Formula & Space group & System & experimental value & Method & Remark & Result \\
\hline
Na$_2$CdGeTe$_2$Se$_2$ & C2 & - & - & r²SCAN & - & mass density 4.694 g/cm³; mean NN distance 2.612 Å; cell parameter a 13.95 Å; b 5.138 Å; cell parameter along the c axis 6.542 Å; cell angle beta (conventional cell) 103.5 ° \\
MgInF$_6$ & Fm-3m & - & - & r²SCAN & - & mass density 3.211 g/cm³; mean NN distance 1.975 Å; cell parameter a 8.060 Å; mean distance d$_{avg}$ of the 6 nearest atoms from the Mg site 1.961 Å \\
LuP2O4Cl & P4/mmm & - & - & HSE06 & - & mass density 5.577 g/cm³; mean NN distance 2.114 Å; cell parameter a 3.480 Å; cell parameter along the c axis 8.271 Å; mean distance d$_{avg}$ of the 4 nearest atoms from the P site 1.927 Å \\
MgHg2Zn2S5 & Imm2 & - & - & HSE06 & - & mass density 5.222 g/cm³; mean NN distance 2.439 Å; cell parameter a 3.993 Å; b 3.997 Å; cell parameter along the c axis 28.55 Å; mean distance d$_{avg}$ of the 4 nearest atoms from the S site 2.457 Å \\
Mn$_2$Al & I4/mcm & - & - & r²SCAN & not the ground state; doubtful & mass density 6.204 g/cm³; mean NN distance 2.112 Å; cell parameter a 5.525 Å; cell parameter along the c axis 4.800 Å; mean distance d$_{avg}$ of the 10 nearest atoms from the Al site 2.471 Å \\
HgPb$_3$Se$_3$Te & R3m & under 6 GPa & - & r²SCAN & - & mass density 9.738 g/cm³; mean NN distance 2.820 Å; shortest Pb–X distance (X in the first shell) 3.002 Å; longest Pb–X distance (X = first-shell neighbor) 3.276 Å; relative change in volume ΔV/V$_0$ -21.83 % \\
Pb$_5$ZnSe$_6$ & C2/m & - & - & HSE06 & - & mass density 7.849 g/cm³; mean NN distance 2.852 Å; cell parameter a 7.454 Å; b 12.72 Å; cell parameter along the c axis 7.468 Å; cell angle beta (conventional cell) 109.7 ° \\
ZrHfSn & P4/nmm & - & - & r²SCAN & - & mass density 9.469 g/cm³; mean NN distance 2.950 Å; cell parameter a 4.143 Å; cell parameter along the c axis 7.936 Å; mean distance d$_{avg}$ of the 8 nearest atoms from the Hf site 2.974 Å \\
K$_2$YO$_6$Cl & Fm-3m & - & - & r²SCAN & - & mass density 4.120 g/cm³; mean NN distance 1.958 Å; cell parameter a 7.837 Å; mean distance d$_{avg}$ of the 6 nearest atoms from the Cl site 1.682 Å \\
LiAu$_2$Sn & Fm-3m & - & - & r²SCAN & - & mass density 11.92 g/cm³; mean NN distance 2.865 Å; cell parameter a 6.616 Å; mean distance d$_{avg}$ of the 8 nearest atoms from the Li site 2.865 Å \\
PtS$_2$ & P6$_3$mc & - & PtS2 (P-3m1): density = 7.66 g/cm³ (298 K) & r2SCAN+D3(BJ) & - & mass density 7.483 g/cm³; mean NN distance 2.385 Å; cell parameter a 3.537 Å; cell parameter along the c axis 10.62 Å; mean distance d$_{avg}$ of the 6 nearest atoms from the Pt site 2.386 Å \\
Ti$_5$Pb & Cmmm & - & - & PBEsol & - & mass density 6.996 g/cm³; mean NN distance 2.830 Å; cell parameter a 4.051 Å; b 13.05 Å; cell parameter along the c axis 4.009 Å; mean first-shell distance ⟨R⟩ for the Ti site 2.979 Å \\
Zr$_3$MnO & Pm-3m & -3% axial strain in the [110] direction & - & r²SCAN & - & mass density 6.569 g/cm³; mean NN distance 2.381 Å; shortest O–X distance (X in the first shell) 2.202 Å; longest O–X distance (X = first-shell neighbor) 2.247 Å; mean lateral strain ε$_{lat}$ 1.005 % \\
Ca$_2$LiO$_2$Br & R-3m & - & - & r²SCAN & - & mass density 2.934 g/cm³; mean NN distance 2.159 Å; cell parameter a 3.693 Å; cell parameter along the c axis 28.60 Å; mean distance d$_{avg}$ of the 3 nearest atoms from the Ca site 2.266 Å \\
TiNb$_2$Au$_9$ & P-3m1 & - & - & r²SCAN & doubtful: two programs disagree under PBEsol & mass density 15.51 g/cm³; cell parameter along the c axis 7.179 Å \\
In$_6$P$_3$SbAs$_2$ & C2/m & - & - & PBEsol & - & mass density 6.553 g/cm³; mean NN distance 2.726 Å; cell parameter a 6.793 Å; b 11.79 Å; cell parameter along the c axis 7.040 Å; cell angle beta (conventional cell) 108.8 ° \\
Mg$_2$ZnO$_3$ & Immm & - & - & HSE06 & - & mass density 4.248 g/cm³; mean NN distance 1.921 Å; cell parameter a 2.925 Å; b 3.529 Å; cell parameter along the c axis 12.27 Å; mean distance d$_{avg}$ of the 7 nearest atoms from the Mg site 2.311 Å \\
Zr$_2$MoRh & P4/mmm & - & - & r²SCAN & - & mass density 8.758 g/cm³; mean NN distance 2.862 Å; cell parameter a 3.306 Å; cell parameter along the c axis 6.614 Å; mean distance d$_{avg}$ of the 14 nearest atoms from the Rh site 3.055 Å \\
Ru$_3$Ge$_2$ & P-3m1 & - & - & PBEsol & - & mass density 10.05 g/cm³; mean NN distance 2.469 Å; cell parameter a 4.085 Å; cell parameter along the c axis 5.130 Å; mean first-shell distance ⟨R⟩ for the Ru site 2.729 Å \\
Sc$_2$SiGeTe$_6$ & R3 & - & - & r2SCAN+D3(BJ) & - & mass density 5.171 g/cm³; mean NN distance 2.583 Å; cell parameter a 7.048 Å; cell parameter along the c axis 21.41 Å; mean first-shell distance ⟨R⟩ for the Te site 2.545 Å \\
KRbH$_2$I$_4$ & I422 & - & - & r²SCAN & - & mass density 3.589 g/cm³; mean NN distance 2.374 Å; cell parameter a 8.127 Å; cell parameter along the c axis 8.887 Å; average bond length from Rb to its 8 closest atoms 3.757 Å; average bond length from K to its 8 closest atoms 3.757 Å \\
Ca2AlGa3Te8 & Pm & - & - & r²SCAN & - & mass density 4.956 g/cm³; mean NN distance 2.737 Å; cell parameter a 6.667 Å; b 11.53 Å; cell parameter along the c axis 6.673 Å; cell angle beta (conventional cell) 119.1 ° \\
CoFe & R-3m & - & CoFe (phase not stated): density = 8.3 g/cm³ (Permendur, nominal 50% Co) & PBEsol & - & mass density 8.680 g/cm³; mean NN distance 2.425 Å; average bond length from Co to its 12 closest atoms 2.550 Å \\
Zr$_4$AgCu & P4/mmm & - & - & r²SCAN & - & mass density 7.313 g/cm³; mean NN distance 2.938 Å; cell parameter a 3.242 Å; cell parameter along the c axis 11.59 Å; mean distance d$_{avg}$ of the 8 nearest atoms from the Ag site 3.024 Å \\
TiIrCoAl & F-43m & - & - & r²SCAN & - & mass density 10.07 g/cm³; mean NN distance 2.594 Å; cell parameter a 5.992 Å; mean distance d$_{avg}$ of the 8 nearest atoms from the Ti site 2.594 Å \\
Cd$_3$In$_2$GaSb$_3$S$_3$ & Cm & - & - & r²SCAN & - & mass density 5.188 g/cm³; mean NN distance 2.548 Å; cell parameter a 7.592 Å; b 13.16 Å; cell parameter along the c axis 7.476 Å; cell angle beta (conventional cell) 109.7 ° \\
HgGa$_4$P$_4$Te & R3m & - & - & r²SCAN & - & mass density 5.367 g/cm³; mean NN distance 2.406 Å; cell parameter a 3.944 Å; cell parameter along the c axis 50.36 Å; mean distance d$_{avg}$ of the 4 nearest atoms from the Te site 2.760 Å \\
Zr$_3$NbPd$_8$ & C2/m & - & - & PBEsol & - & mass density 10.25 g/cm³; mean NN distance 2.754 Å; b 8.541 Å; cell parameter along the c axis 4.802 Å; cell angle beta (conventional cell) 116.3 °; mean distance d$_{avg}$ of the 12 nearest atoms from the Zr site 2.904 Å \\
CaNi$_2$Si & P6$_3$/mmc & - & a = 4.004, c = 9.886 Å & r²SCAN & - & mass density 4.610 g/cm³; mean NN distance 2.447 Å; cell parameter a 3.963 Å; cell parameter along the c axis 9.829 Å; mean distance d$_{avg}$ of the 8 nearest atoms from the Ca site 3.028 Å \\
arsenopyrite-type RuSbTe & P2$_1$/c & - & density = 8.87 g/cm³ (arsenopyrite type, 298 K, X-ray density) & r²SCAN & - & mass density 8.642 g/cm³; mean NN distance 2.620 Å; cell parameter a 6.655 Å; b 6.582 Å; cell parameter along the c axis 6.750 Å; cell angle beta (conventional cell) 114.4 ° \\
CuRhSe2 & R-3m & - & - & r²SCAN & - & mass density 7.863 g/cm³; mean NN distance 2.556 Å; cell parameter a 3.636 Å; cell parameter along the c axis 17.95 Å; mean distance d$_{avg}$ of the 6 nearest atoms from the Cu site 2.623 Å \\
MnPd$_2$PtO$_6$ & Cmmm & - & - & r²SCAN & - & mass density 8.260 g/cm³; mean NN distance 2.006 Å; cell parameter a 7.130 Å; b 9.927 Å; cell parameter along the c axis 3.175 Å; average bond length from Pt to its 4 closest atoms 1.947 Å \\